Task: estimate the DFT (PBEsol) result for TiMo3 [P4/mmm].
Answer: average volume per atom 15.3 Å³/atom

In experiments on MgLa (Pm-3m), the volume is 31.17 Å³/atom (diffraction).
Q: What does DFT (r2SCAN) give for B2 MgLa?
A: The average volume per atom is 31.5 Å³/atom.